Calculated properties

DFT (PBEsol) predicts that ordered NaTa0.5Nb0.5O3 (P4/m) has an electron effective mass of 0.41 m0.
Stillinger-Weber (force field) predicts that hexagonal CdTe (P63mc) (uniaxially strained by +1.5% along [1-100], zero transverse strain) has a lowest optical-branch frequency at the BZ center (negative for an imaginary mode) of 47.30 cm⁻¹.
DFT (PBE) predicts that CdZnGeO4 (Imma) has a directionally averaged hole effective mass (harmonic mean) of 1.114 m0.
r2SCAN meta-GGA predicts that RbFeCl3 (P63/mmc) (ε_biax = -1% in the (0001) plane) has an average volume per atom of 25.4 Å³ per atom.
DFT (PBEsol) gives SiC (P3m1) (+3% uniaxial strain along [0001], other dimensions held) a directionally averaged hole effective mass (harmonic mean) of 0.599 m0, an energy relative to the unstrained structure of 15.21 meV atom⁻¹ and a σ (uniaxial, tension positive) of 15.34 GPa. In the lab, unstrained SiC (4H, P63mc) shows a hole mass of 1 m_e (300 K).
DFT (PBEsol) predicts that InScO3 (R-3) (keeping the InGaO3 lattice) has a lowest optical-branch frequency at the BZ center (negative for an imaginary mode) of 146.0 cm⁻¹, a relative permittivity ε_r (electronic contribution, averaged over directions) of 4.598, a polarization-averaged long-wavelength refractive index of 2.144 and a birefringence Δn (n_e − n_o) of -0.060.
DFT (PBEsol) predicts that ordered Hf0.5Ti0.5Ge (Pmma) (uniaxially strained by -3.6% along [001], zero transverse strain) has a computed bandgap energy of 0.00 eV.
PET-OMat-S (machine-learned potential) predicts that PdAu3 (I4/mmm) (+0.75% uniaxial deformation along [001]) has an energy relative to the unstrained structure of 0.104 meV atom⁻¹ and a σ (uniaxial, tension positive) of 0.257 GPa.
HSE06@PBE predicts that KSrCO3F (P-6m2) (+1.5% uniaxial deformation along [0001]) has a computed bandgap energy of 5.94 eV. In experiments on unstrained KSrCO3F (P-6m2), the optical gap is 6.36 eV (single crystal, UV transmission cut-off wavelength).
DFT (PBEsol) predicts that PtCoO2 (R-3m) (at 1.5 GPa) has a computed bandgap energy of 0.00 eV. As measured, PtCoO2 (delafossite 3R, R-3m) at ambient pressure has a band gap of 0 eV (metallic, no gap).
DFT (PBEsol) predicts that Al2GaBAs4 (P-42m) (ε_biax = +2.4% in the (001) plane) (remark: doubtful: the gap is so narrow that the bands may be inverted) has an electron effective mass of 0.21 m0.
HSE06 hybrid DFT gives Al3PAs2 (P3m1) a computed min. direct gap of 3.049 eV.
vdW-DF2 gives InSc3O6 (Cm) an electron effective mass of 0.56 m0.
PBE+D3(BJ) predicts that NbSSe (P-6m2) (+3% uniaxial deformation along [0001]) has an a of 3.356 Å, a unit-cell edge length c of 24.40 Å, a theoretical density of 5.692 g/cm³, an average nearest-neighbour interatomic distance of 2.521 Å, a shortest bond length from Nb to its first coordination sphere of 2.463 Å and a maximum distance from Nb to its first-shell neighbors of 2.601 Å.
rev-vdW-DF2 predicts that InLiO (C2/m) (at 2 GPa) has an average volume per atom of 16.4 Å³ per atom.
DFT (PBEsol) predicts that PbHfO3 (I4/m) (remark: doubtful: it includes the strain energy of another functional's geometry) has an E_f of -2.66 eV/atom.
rVV10 predicts that SnZnO2 (P4mm) has a lowest optical-branch frequency at the BZ center (negative for an imaginary mode) of 143.5 cm⁻¹.
DFT (PBEsol) predicts that In3GaAl2N6 (P3m1) (uniaxially strained by -3% along [0001], zero transverse strain) has a computed bandgap energy of 0.35 eV.
TASK predicts that ordered PbS0.5Se0.25Te0.25 (Pmm2) has an electron effective mass of 0.75 m0.
DFT (PBEsol) predicts that Y3ScIn2N6 (Pmmm) (ε_biax = +1% in the (001) plane) has a computed bandgap energy of 0.33 eV.
DFT (PBEsol) predicts that YNi2B2C (I4/mmm) (-1% uniaxial deformation along [001]) has an electronic density of states near the Fermi level (within about 0.2 eV) of 0.446 states/eV per atom and an energy relative to the unstrained structure of 0.575 meV atom⁻¹.
r2SCAN meta-GGA predicts that ordered W0.75Mo0.25Ge0.25Si1.75 (Amm2) (+3% (010) biaxial strain, out-of-plane dimension fixed) has an electronic density of states near the Fermi level (within about 0.4 eV) of 0.144 states/eV per atom, an energy relative to the unstrained structure of 40.52 meV atom⁻¹ and a ⟨σ_∥⟩ (tension positive) of 14.79 GPa.
DFT (PBEsol) predicts that YTaO4 (Pmn21) has an average volume per atom of 21.7 Å³ per atom. Experiment gives YTaO4 (P2/c) a volume of 12.22 Å³/atom (diffraction).
DFT (PBEsol) predicts that YScGaN3 (Cm) has an electron effective mass of 0.29 m0.
PBE+D3(BJ) gives TaReS4 (P-6m2) an electronic density of states near the Fermi level (within about 0.2 eV) of 0.676 states/eV per atom, a spin polarization P close to the Fermi level of 11.25 % and a largest on-site spin moment of 0.249 μ_B.
DFT (PBEsol) gives ordered In0.2Ga0.8P (R3m) a directionally averaged hole effective mass (harmonic mean) of 0.234 m0.
DFT (PBE) predicts that stishovite (SiO2) (P42/mnm) (at p = 1.5 GPa) has an average volume per atom of 8.0 Å³ per atom. As measured, SiO2 (P42/mnm) at ambient pressure has a volume of 7.75 Å³/atom (diffraction).
SevenNet-l3i5 (machine-learned potential) predicts that InScZnO4 (R3m) (remark: without LO-TO splitting) has a highest optical phonon frequency at Γ of 586 cm⁻¹.
DFT (PBE) gives ordered Mg0.75Hg0.25O (Cmmm) a bulk modulus B of 139 GPa.
HSE06 hybrid DFT predicts that B2AsSb (P-4m2) has a computed bandgap energy of 1.51 eV.
DFT (PBEsol) predicts that Ir2TlPb2 (P-3m1) (+1.2% uniaxial deformation along [0001]) has an a of 4.676 Å, a unit-cell edge length c of 5.652 Å, a theoretical density of 15.57 g/cm³, an average nearest-neighbour interatomic distance of 2.824 Å, a shortest bond length from Pb to its first coordination sphere of 2.819 Å and a maximum distance from Pb to its first-shell neighbors of 3.320 Å.
PBE+D3(BJ) gives In2Se (I4/mmm) a lowest optical-branch frequency at the BZ center (negative for an imaginary mode) of 70.83 cm⁻¹.